Calculated properties

vdW-DF-C09 run on YZnPTe [R-3m] finished: DOS near E_F (about ±0.2 eV) = 0.070 states/eV per atom
DFT (LDA) run on MnRuBr6 [C2/m], biaxially strained by -0.8% in the (010) plane finished: DOS near E_F (about ±0.2 eV) = 0.838 states/eV per atom, spin polarization around the Fermi energy = -10.84 %, maximum local spin moment = 4.100 μB
DFT-PBEsol run on ordered VAuAl1.5Ga0.5 [Fmmm] finished: DOS near E_F (about ±0.2 eV) = 0.630 states/eV per atom
AM05 run on ZrNi2As2 [I4/mmm] finished: DOS near E_F (about ±0.2 eV) = 0.510 states/eV per atom
LAK run on HfRh [P4/mmm], on the lattice of TiRh finished: DOS near E_F (about ±0.2 eV) = 0.723 states/eV per atom, mean carrier speed at the Fermi energy = 5.600 10⁵ m/s
SCAN run on NbWGe2Si2 [C2/m] finished: DOS near E_F (about ±0.2 eV) = 0.252 states/eV per atom
v2-sregTM run on ZrTiZnGa [I-4m2] finished: DOS near E_F (about ±0.2 eV) = 0.807 states/eV per atom, mean carrier speed at the Fermi energy = 3.112 10⁵ m/s
DFT-PBEsol run on ZrNb2Si2C5 [P3m1] finished: DOS near E_F (about ±0.2 eV) = 0.373 states/eV per atom
DFT (r2SCAN) run on Ni3C2 [P4/mbm], at 6 GPa finished: DOS near E_F (about ±0.2 eV) = 0.649 states/eV per atom
GAM run on Sr3RuO6 [C2/m] finished: DOS near E_F (about ±0.2 eV) = 0.485 states/eV per atom, spin polarization around the Fermi energy = 99.98 %, maximum local spin moment = 1.426 μB
HISS run on Pt5GeP [P4/mmm] finished: DOS near E_F (about ±0.2 eV) = 0.288 states/eV per atom
DFT-PBEsol run on Hf4FeCuP2 [Pm], under uniaxial strain of +3% in the [001] direction, other dimensions fixed finished: DOS near E_F (about ±0.2 eV) = 0.635 states/eV per atom, total energy per atom referenced to zero strain = 10.18 meV atom⁻¹, uniaxial normal stress (compression negative) = 7.307 GPa
WC run on NbWCu2Rh2 [Imm2] finished: DOS near E_F (about ±0.2 eV) = 1.022 states/eV per atom
DFT (r2SCAN) run on CoPd3 [P4/nmm], in the unit cell of CoNi3 finished: DOS near E_F (about ±0.2 eV) = 0.918 states/eV per atom, spin polarization around the Fermi energy = -25.70 %, maximum local spin moment = 1.841 μB [measured: unstrained CoPd3 (alloy, Fm-3m): ordered moment 2 μB (for Co, neutron diffuse scattering)]
HSE03 run on L12 Ag3In finished: DOS near E_F (about ±0.2 eV) = 0.267 states/eV per atom, mean carrier speed at the Fermi energy = 13.85 10⁵ m/s
GAM run on KTcCl6 [R-3m], applied [1-100]–[11-20] shear of +1.12% finished: DOS near E_F (about ±0.2 eV) = 1.409 states/eV per atom